Computed values

r²SCAN gives MoCu$_3$ in Pmmm an average volume per atom of 12.7 Å³/atom. PBEsol predicts that Zr$_4$FeNiAs$_2$ in Pm has an average volume per atom of 17.2 Å³/atom. PBEsol gives NbCo$_3$NiAg in Cc an average volume per atom of 12.2 Å³/atom. LDA+U predicts that BeZn$_3$TeS$_3$ in R3m (Cm site ordering, fraction of unlike pairs = 50%) has an average volume per atom of 18.7 Å³/atom. PBEsol predicts that YAlTa$_2$O$_8$ in I$\bar{4}$ has an average volume per atom of 10.7 Å³/atom. HSE06 gives Cd$_3$Hg$_2$ZnTe$_6$ in P3m1 ((0001)-plane biaxial strain: +0.8%) an average volume per atom of 34.7 Å³/atom. r²SCAN gives Ag$_3$Cu$_3$Ga$_2$ in Pmmm an average volume per atom of 14.6 Å³/atom. r²SCAN predicts that Pt2Al3 in P63/mmc (at 3 GPa) has an average volume per atom of 16.6 Å³/atom. PBEsol gives RbCrI$_3$ in C2/m (FM spin arrangement) an average volume per atom of 35.9 Å³/atom. Experimentally, RbCrI3 (C2) has a volume of 37.65 Å³/atom (diffraction). PBEsol predicts that PdPtNi2Si4 in P1 (P1 order with 33% unlike pairs) has an average volume per atom of 13.3 Å³/atom. vdW-DF3-opt1 predicts that AgPbSeF in P4/nmm has an average volume per atom of 19.8 Å³/atom. OFR2 gives ScTaMn$_4$ in P4/mmm (remark: doubtful) an average volume per atom of 14.0 Å³/atom. r2SCAN+rVV10 predicts that Ti$_5$Mo$_4$Ir in P4/mmm has an average volume per atom of 15.4 Å³/atom. r²SCAN gives tetragonal beryllium silver lead selenide (BeAg₂PbSe₄) in I-4, No. 82 an average volume per atom of 25.3 Å³/atom. rSCAN gives PbSnS$_3$ in P4/mbm an average volume per atom of 23.7 Å³/atom. SevenNet-l3i5 (machine-learned potential) gives Ni3Sn-type Ti$_3$In (uniaxial [1$\bar{1}$00] strain of +0.5%) an average volume per atom of 18.2 Å³/atom. r²SCAN predicts that Mg$_2$TiSiN$_4$ in Pmn2$_1$ ((001)-plane biaxial strain: +0.5%) has an average volume per atom of 11.5 Å³/atom. HSE06 gives Sc3Pt4Zn2 in C2/m an average volume per atom of 17.0 Å³/atom. rigid-ion Morse (force field) gives CsCl-type calcium oxide (at 2 gigapascals) an average volume per atom of 11.8 Å³/atom. When CaO (Fm-3m) at ambient pressure is measured, the volume is 13.97 Å³/atom (293 K, diffraction). r²SCAN predicts that Pt3CuGe6 in R-3m has an average volume per atom of 17.5 Å³/atom. PBEsol predicts that SmNiRuGe2 in I-4m2 (at 1.5 GPa) has an average volume per atom of 16.8 Å³/atom. SOGGA predicts that Mn$_2$FeCoNi$_2$ in P3m1 has an average volume per atom of 11.2 Å³/atom. MACE-MPA-0 (machine-learned potential) predicts that Ca$_2$Ti$_2$O$_5$ in P4/mmm has an average volume per atom of 12.5 Å³/atom. PBEsol+D3(BJ) predicts that tellurium in Pm$\bar{3}$m has an average volume per atom of 30.0 Å³/atom. Experimentally, Te (P3121) has a volume of 33.99 Å³/atom (diffraction). HSE06 gives CsMnFeCl6 in P312 (remark: not the ground state) an average volume per atom of 31.6 Å³/atom. r²SCAN gives rhombohedral aluminum cobalt fluoride (AlCoF₆) in R-3, No. 148 an average volume per atom of 11.1 Å³/atom. PBEsol gives ordered In$_{0.5}$Ga$_{0.5}$Sb$_{0.5}$As$_{0.5}$ in Cm (at 1 gigapascals) an average volume per atom of 27.9 Å³/atom. LDA predicts that lead(II) oxide in P4/nmm has an average volume per atom of 17.5 Å³/atom. Experimentally, it has a volume of 19.88 Å³/atom (300 K, diffraction). r²SCAN predicts that CaGa$_2$ in P6/mmm (remark: doubtful: it relaxed to a cell whose proportions differ from the given one's by over 8%) has an average volume per atom of 23.0 Å³/atom. PBEsol gives Ge$_2$Si$_7$C in Imm2 an average volume per atom of 18.4 Å³/atom. SCAN+rVV10 gives IrCoZnGa in F$\bar{4}$3m an average volume per atom of 12.3 Å³/atom. HSE06 predicts that SrAg$_2$Hg$_6$ in Immm has an average volume per atom of 25.8 Å³/atom.